When FeSb3 [No. 167] is calculated with DFT (PBE), the calculated energy gap is 0.00 eV. When FeSb3 (skutterudite, Im-3) is measured, the band gap is 0.02 eV (approximate, from transport; annealed multilayer film, electrical transport).

When AgHgVO4 [C2] is calculated with DFT (PBE), the mean atomic volume is 15.0 Å^3/atom. Experimentally, it has a volume of 14.04 Å³/atom (293 K, diffraction).